DFT results

Crystal & Symmetry & System & Functional & Remark & Result & experiment \\
\hline
SrMgC2O6 & Pmc21 & - & DFT-r2SCAN & - & CBM effective mass 2.03 m_0 & - \\
In3Al2As2Sb3 & #44 & - & SevenNet-l3i5 (machine-learned potential) & - & Hill-averaged shear modulus GH 17.70 GPa; aggregate Young's modulus Y (VRH) 47.09 GPa; Poisson's ratio from the Hill-averaged bulk and shear moduli 0.330; Vickers hardness predicted by an empirical model 2.673 GPa; polycrystalline longitudinal sound velocity 3.786 km s⁻¹; polycrystalline transverse sound velocity 1.908 km s⁻¹ & - \\
TiSSe & #160 & 2D sheet, N = 2 layers & PBE+D3(BJ) & - & average nearest-neighbor distance 2.470 Å; vertical height h between the lowest and highest atoms 9.138 Å; mean interlayer distance 6.012 Å & - \\
NaMgAs & #129 & neutral magnesium-on-sodium antisite (Mg_Na), (001)-oriented, in-plane biaxial strain of -2.4%, supercell size 24 atoms & DFT-PBE & doubtful & total spin moment ms of the cell 0.096 Bohr magnetons; largest atomic spin magnetic moment 0.009 Bohr magnetons & - \\
chalcopyrite CuGaSe2 & I-42d & (110) surface, 8.0 Å film & DFT-PBEsol & - & electron affinity χ 4.23 eV & CuGaSe2 (I-42d): electron affinity = 4 eV \\
YScInN3 & #156 & - & DFT-PBEsol & - & unit-cell parameter a 3.319 Å; lattice constant c 7.942 Å & - \\
Au3In & - & (100)-oriented slab, ~7 Å thick, outermost Au replaced by Co & DFT-PBE & - & computed energy band gap 0.00 eV & - \\
Cd4SeS2Te & Pmm2 & - & DFT (LDA) & - & formation energy from the elements -0.54 eV/atom & - \\
WO2 & #194 & 2D sheet, 1 layer thick & PBE0@PBE & - & computed minimum direct band gap 3.314 eV & - \\
TiNbO4 & - & (100)-oriented slab, film thickness ca. 10 Å, Miller indices {110} in the underlying tetragonal lattice, S substitution at the outermost O positions & DFT-PBEsol & - & N(E) within ~0.2 eV of EF 0.513 states/eV per atom; spin polarisation of the electronic states near the Fermi level 18.38 %; largest atomic spin magnetic moment 0.567 Bohr magnetons & - \\
TiO & - & (11-20)-oriented slab, ~8 Å thick, outermost Ti replaced by Sn & DFT-PBE & - & work function Φ 3.70 eV & - \\
Y2Ni2SiTe & #160 & lanthanum-for-yttrium substitution (La_Y) (site 1 of 2), 1 in every 8 substituted & DFT (LDA) & - & unit-cell parameter a 4.308 Å; lattice constant c 21.45 Å; doped-site bond distance d_avg, averaged over the 10 nearest neighbours 2.931 Å; relative change in volume per atom 1.714 % & - \\
ordered NbAs0.5P0.5 & #44 & (010) surface, slab thickness = 6.8 Å & DFT-PBE & doubtful: it includes the strain energy of another functional's geometry & surface energy σ 2.35 J/m^2 & - \\
Ca2N & R-3m & (11-20) surface, 8.9 Å film & DFT-PBEsol & - & surface energy σ 0.90 J/m^2 & - \\
cubic BaF2 & #225 & (111) surface, slab thickness = 18.0 Å & DFT-PBEsol & doubtful: it includes the strain energy of another functional's geometry & surface energy σ 0.32 J/m^2 & surface energy = 0.28 J/m² ((111) face, extrapolated to 0 K, cleavage or contact angle) \\
B2 PtAl & - & (110) surface, slab thickness = 19.7 Å & DFT-PBE & - & work function Φ 4.78 eV & - \\
orthorhombic Cu2GeSe3 & - & (010) surface, slab thickness = 17.8 Å & r²SCAN+rVV10 & doubtful: it includes the strain energy of another functional's geometry & surface energy σ 0.44 J/m^2 & - \\
β-Ga2O3 & #12 & - & DFT (LDA) & - & mean atomic volume 10.3 A^3/atom & volume = 10.44 Å³/atom (273 K, diffraction) \\
GaAlO3 & #155 & - & DFT-PBE & doubtful: it includes the strain energy of another functional's geometry & formation energy from the elements -2.37 eV/atom & - \\
WSTe & P63mc & sheet, 2 layers & PBE+D3(BJ) & doubtful & electron affinity χ 3.02 eV & - \\
AlInGa2S6 & #146 & - & RPBE & - & CBM effective mass 0.12 m_0 & - \\
Ir2Pd & #139 & (100) surface, slab thickness = 6.9 Å & DFT-PBE & - & work function Φ 4.82 eV & - \\
SnGe2Se3 & #156 & - & DFT-HSE06 & doubtful: the gap is so narrow that the bands may be crossed or inverted & computed energy band gap 0.04 eV & - \\
MgIrAl2 & #225 & neutral iridium vacancy (V_Ir), 32-atom host supercell & DFT-PBE & doubtful & N(E) within ~0.4 eV of EF 0.254 states/eV per atom & - \\